Calculated properties

[r²SCAN] Ni3Li (space group Pm-3m, no. 221): density of states within about 0.4 eV of the Fermi energy = 0.880 states/eV per atom, spin polarization P close to the Fermi level = -59.68 %, maximum site-projected spin moment = 0.575 μB
[LDA] SrPtSn2Ge (space group I4mm): density of states within about 0.4 eV of the Fermi energy = 0.306 states/eV per atom
[optB86b-vdW] A15 Ti3Pt: density of states within about 0.4 eV of the Fermi energy = 1.267 states/eV per atom
[HSE] LaRuGe (space group P4/nmm): density of states within about 0.4 eV of the Fermi energy = 0.577 states/eV per atom, Hill-averaged shear modulus GH = 41.13 GPa, aggregate Young's modulus Y (VRH) = 103.6 GPa, elastic modulus C11 = 179.3 GPa, elastic modulus C12 = 66.36 GPa, elastic modulus C13 = 36.94 GPa
[SOGGA] PtRhCo8 (space group P4/m), 1 + 1 superlattice: density of states within about 0.4 eV of the Fermi energy = 1.222 states/eV per atom, spin polarization P close to the Fermi level = -47.59 %, maximum site-projected spin moment = 1.707 μB
[GGA-PBEsol] Zn2Si (space group Fm-3m): density of states within about 0.4 eV of the Fermi energy = 0.229 states/eV per atom, Hill-averaged shear modulus GH = 24.27 GPa, aggregate Young's modulus Y (VRH) = 66.37 GPa, elastic modulus C11 = 106.4 GPa, elastic modulus C12 = 72.03 GPa, elastic modulus C44 = 30.57 GPa
[AM05] YLuTa2N4 (space group P-3m1, no. 164), 1:1 superlattice: density of states within about 0.4 eV of the Fermi energy = 0.043 states/eV per atom
[mBEEF] Ca2MgGa7 (space group P-4m2, no. 115): density of states within about 0.4 eV of the Fermi energy = 0.244 states/eV per atom
[HISS] Ti2Rh (space group C2/m, no. 12): density of states within about 0.4 eV of the Fermi energy = 0.579 states/eV per atom
[GGA-PBEsol] BaCu3Si (space group P4/nmm, no. 129): density of states within about 0.4 eV of the Fermi energy = 0.473 states/eV per atom
[r²SCAN] Cu3Ni3C2 (space group R-3, no. 148), 2:2 superlattice (remark: doubtful: the average over energy may be far from the value at the Fermi level itself, and can even change the other way): density of states within about 0.4 eV of the Fermi energy = 0.407 states/eV per atom
[GGA-PBEsol] MgCdTe2 (space group P-3m1), 3 + 3 superlattice: density of states within about 0.4 eV of the Fermi energy = 0.170 states/eV per atom
[GGA-PBEsol] tantalum disilicide (space group Fddd, no. 70): density of states within about 0.4 eV of the Fermi energy = 0.308 states/eV per atom, Hill-averaged shear modulus GH = 121.0 GPa, aggregate Young's modulus Y (VRH) = 297.9 GPa, Poisson's ratio from the Hill-averaged bulk and shear moduli = 0.231, isotropic aggregate VP = 6.153 km/s, transverse wave speed cT in a polycrystalline solid = 3.639 km/s; vs experiment: TaSi2 (P6222): Young's modulus = 357 GPa, Poisson's ratio = 0.1892 (single crystal, resonant ultrasound spectroscopy); TaSi2 (P6422): shear modulus = 151 GPa (295 K, resonant ultrasound spectroscopy)
[GGA-PBEsol] HfTiNi3CuGa2 (space group P3m1), 1 + 1 superlattice: density of states within about 0.4 eV of the Fermi energy = 0.572 states/eV per atom
[vdW-DF2] HfTiCu3 (space group P2_1/m, no. 11), 2:2 superlattice: density of states within about 0.4 eV of the Fermi energy = 0.526 states/eV per atom, spin polarization P close to the Fermi level = 0.78 %, maximum site-projected spin moment = 0.281 μB
[rMS-RPBEl] Ag5Pd5Sn2 (space group Pmma, no. 51), 2:2 superlattice: density of states within about 0.4 eV of the Fermi energy = 0.386 states/eV per atom
[HSE] Ni2B (space group P63/mmc): density of states within about 0.4 eV of the Fermi energy = 0.379 states/eV per atom
[r²SCAN] PdAg2Au2 (space group Pmmn, no. 59), 2:2 superlattice (remark: doubtful): density of states within about 0.4 eV of the Fermi energy = 0.277 states/eV per atom
[WC] Zr4CoRh (space group P4/mmm, no. 123), 1:1 superlattice: density of states within about 0.4 eV of the Fermi energy = 1.007 states/eV per atom, spin polarization P close to the Fermi level = -4.48 %, maximum site-projected spin moment = 0.789 μB
[TM] Sc3TiNiPt (space group Pmma, no. 51), 2:2 superlattice: density of states within about 0.4 eV of the Fermi energy = 0.934 states/eV per atom
[r²SCAN] indium bismuthide (space group P4/nmm, no. 129) (remark: doubtful: it relaxed to a cell whose proportions differ from the given one's by over 8%): density of states within about 0.4 eV of the Fermi energy = 0.287 states/eV per atom
[r²SCAN] BaLi2Ga (space group R-3m, no. 166): density of states within about 0.4 eV of the Fermi energy = 0.666 states/eV per atom
[LDA] TiAg (space group Pmma): density of states within about 0.4 eV of the Fermi energy = 1.303 states/eV per atom, spin polarization P close to the Fermi level = -0.53 %
[HSE] BaPtGaGe2 (space group I4mm, no. 107): density of states within about 0.4 eV of the Fermi energy = 0.271 states/eV per atom